First-principles data

Task: estimate the DFT-PBEsol result for Yb2CN2Cl2 (#12).
Answer: volume 16.8 Å³ per atom

Task: estimate the r2SCAN+D3(BJ) result for AgBiSb2Te4 (#69).
Answer: volume 29.9 Å³ per atom

Task: estimate the rigid-ion Morse (force field) result for SrAl2ZrO6 (#155).
Answer: volume 10.4 Å³ per atom

Task: estimate the DFT-r2SCAN result for RuCo3Ni3 (#160).
Answer: volume 11.3 Å³ per atom

Q: What does HSE06+D3 give for C5H4N2O3S2 (#2) (pressure: 2 GPa)?
A: The volume is 10.1 Å³ per atom.
Measurements on C5H4N2O3S2 (P-1) at ambient pressure find a volume of 11.38 Å³/atom (293 K, diffraction).

Q: What does r2SCAN+D3(BJ) give for C5H5Br2N (#29)?
A: The volume is 13.1 Å³ per atom.
In experiments on C5H5Br2N (Pca21), the volume is 13.59 Å³/atom (293 K, diffraction).

Task: estimate the DFT-PBEsol result for CsCl-type RhIn ((001) biaxial strain, ε = +3%).
Answer: volume 16.6 Å³ per atom
As measured, unstrained RhIn (Pm-3m) has a volume of 16.32 Å³/atom (diffraction).

Q: What does DFT-PBEsol give for KAlSe2 (#140)?
A: The volume is 25.4 Å³ per atom.

Task: estimate the r2SCAN+D3(BJ) result for TaMo3S7Te (P3m1).
Answer: volume 19.0 Å³ per atom

Q: What does r2SCAN+D3(BJ)-ATM give for C6H11NO2 (#2) (uniaxially strained by +0.5% along [010])?
A: The volume is 7.7 Å³ per atom.
Measurements on unstrained C6H11NO2 (P-1) find a volume of 8.07 Å³/atom (293 K, diffraction).

Q: What does DFT-HSE06 give for Cr5Al (#12)?
A: The volume is 11.6 Å³ per atom.

Task: estimate the DFT-PBEsol result for NaInSe2 (#166).
Answer: volume 23.8 Å³ per atom
Experimentally, it has a volume of 23.79 Å³/atom (diffraction).